Calculated properties

When vanadium(III) oxide bromide in Pmmn, #59 is calculated with r²SCAN+rVV10, the maximum spin magnetic moment on a single atom is 1.515 μ_B.
We ran DFT (PBEsol) on spherocobaltite (cobaltous carbonate) (remark: not the ground state) and found that its maximum spin magnetic moment on a single atom is 2.542 μ_B.
In experiments on Ni2SiO4 (Pnma), the ordered moment is 2.08 μB (for Ni, the larger of two sites' moments, at 2 K, by neutron diffraction, on a powder). We ran DFT (PBE) on gamma-dinickel orthosilicate and found that its maximum spin magnetic moment on a single atom is 1.576 μ_B.
We ran DFT (PBEsol) on the (100) surface of LiMnPO4 in I-4 (12.1 Å film) and found that its maximum spin magnetic moment on a single atom is 3.840 μ_B.
Experiment gives Ba2LaRuO6 (P-1) an ordered moment of 1.96 μB (powder, for Ru, neutron diffraction). When Ba2LaRuO6 in R-3, #148 is calculated with DFT (PBE), the maximum spin magnetic moment on a single atom is 1.992 μ_B.
When a 2D slab of H2NiO2 in P-3m1, #164 (layer count 3) is calculated with LDA+U, the maximum spin magnetic moment on a single atom is 1.690 μ_B.
When the point defect F_O (site 2 of 3) in lithium chromate(V) in Pmn2_1, #31 (6.25% F doping) is calculated with DFT-LDA, the maximum spin magnetic moment on a single atom is 1.335 μ_B.
When the point defect N_O (site 3 of 3) in Hf2Zr3O10 in I4/mmm, #139 (10% N doping) is calculated with rSCAN, the maximum spin magnetic moment on a single atom is 0.467 μ_B.
In the lab, MnFe2O4 (spinel, Fd-3m) shows an ordered moment of 4.6 μB (for Mn, 4.2 K, tetrahedral A site, neutron diffraction). We ran r2SCAN meta-GGA on MnFe2O4 in I41/amd and found that its maximum spin magnetic moment on a single atom is 4.122 μ_B.
When Sr2NiTeO6 in I4/m, #87 is calculated with r2SCAN meta-GGA (remark: not the ground state), the maximum spin magnetic moment on a single atom is 1.668 μ_B.
We ran DFT (PBEsol) on the (110) face of B2 MnPd (slab thickness = 13.0 Å) (remark: not the ground state; doubtful: differences from other cells or methods may come from unequal k-meshes, smearings or other settings) and found that its maximum spin magnetic moment on a single atom is 3.991 μ_B.
When the (0001) surface of hexagonal Gd2O3 in P-3m1 (5.8 Å film) is calculated with r²SCAN+rVV10, the maximum spin magnetic moment on a single atom is 6.752 μ_B.
When a sheet of FeNiCl4 in C2/m (2 layers) is calculated with DFT-LDA, the maximum spin magnetic moment on a single atom is 3.540 μ_B.
We ran r2SCAN meta-GGA on a 2D slab of nickel thiogallate in P-3m1, #164 (layer count 2) (remark: not the ground state) and found that its maximum spin magnetic moment on a single atom is 1.385 μ_B.
We ran DFT (PBEsol) on LaNd3Zr4O14 in R-3m, #166 and found that its maximum spin magnetic moment on a single atom is 2.832 μ_B and its mixing enthalpy with respect to Fd-3m Nd2Zr2O7 and Fd-3m La2Zr2O7 is 1.116 meV per atom.
When the (11-20) face of NiAs-type chromium(II) telluride (slab thickness = 8.1 Å) is calculated with HSE06 hybrid DFT, the maximum spin magnetic moment on a single atom is 4.009 μ_B.
When the (100) face of La2Co2O3Se2 in I4/mmm, #139 (slab thickness = 6.0 Å) is calculated with HSEsol (remark: not the ground state), the maximum spin magnetic moment on a single atom is 2.320 μ_B.
We ran DFT (PBEsol) on the (111) surface of Co3Au in Pm-3m (4.2 Å film) and found that its maximum spin magnetic moment on a single atom is 1.829 μ_B.
When CaCrF4 in I4/mcm is calculated with DFT (PBEsol), the maximum spin magnetic moment on a single atom is 3.425 μ_B.
When MnFeIn4O8 in F-43m, #216 is calculated with DFT (PBEsol) (remark: not the ground state), the maximum spin magnetic moment on a single atom is 4.295 μ_B and the mixing enthalpy with respect to Fd-3m FeIn2O4 and Fd-3m MnIn2O4 is 1.078 meV per atom.
We ran mBJ on Bi2FeAlO6 in R3 (remark: not the ground state) and found that its maximum spin magnetic moment on a single atom is 4.126 μ_B.
When the (100) face of vanadium(IV) oxide(R) (slab thickness = 9.1 Å) is calculated with DFT (PBEsol) (remark: doubtful: differences from other cells or methods may come from unequal k-meshes, smearings or other settings), the maximum spin magnetic moment on a single atom is 1.036 μ_B.
We ran HSE06 hybrid DFT on K2ReI4Cl2 in I4/mmm, #139 and found that its maximum spin magnetic moment on a single atom is 2.686 μ_B.
When the (110) face of L21 VCo2Si (slab thickness = 6.0 Å) is calculated with DFT (PBE), the maximum spin magnetic moment on a single atom is 0.403 μ_B.
When LaSc2RuO6 in R3, #146 is calculated with DFT (PBE), the maximum spin magnetic moment on a single atom is 0.780 μ_B.
When Eu2SeS in P4/mmm is calculated with PW91, the maximum spin magnetic moment on a single atom is 6.747 μ_B.
We ran r2SCAN meta-GGA on the point defect P_S (site 2 of 2) in Mg5S4Se in I-4m2, #119 (12.5% P doping) and found that its maximum spin magnetic moment on a single atom is 0.322 μ_B.
When CaFe2Si4O12 in C2, #5 is calculated with DFT (PBEsol) (remark: not the ground state), the maximum spin magnetic moment on a single atom is 3.823 μ_B.
When a neutral O interstitial in cubic SrTiO3 in Pm-3m (40-atom cell) is calculated with DFT-LDA (remark: doubtful), the maximum spin magnetic moment on a single atom is 0.932 μ_B.
We ran vdW-DF on S substituting for N (site 1 of 2) in BN in P-6m2 (1 in 18) (remark: doubtful: the cell's symmetry or starting geometry may have kept it from a lower structure) and found that its maximum spin magnetic moment on a single atom is 0.169 μ_B.
When the point defect Ag_Si in silicon(IV) oxide in P6_322, #182 (on 1 of 12 sublattice sites) is calculated with PBEsol+D3 (remark: doubtful: the cell's symmetry or starting geometry may have kept it from a lower structure), the maximum spin magnetic moment on a single atom is 0.807 μ_B.
In the lab, CrVO4 (Cmcm) shows an ordered moment of 2.1 μB (powder, for Cr, 4.2 K, low-resolution neutron diffraction). We ran DFT (PBEsol) on orthorhombic CrVO4 in Cmcm and found that its maximum spin magnetic moment on a single atom is 2.745 μ_B.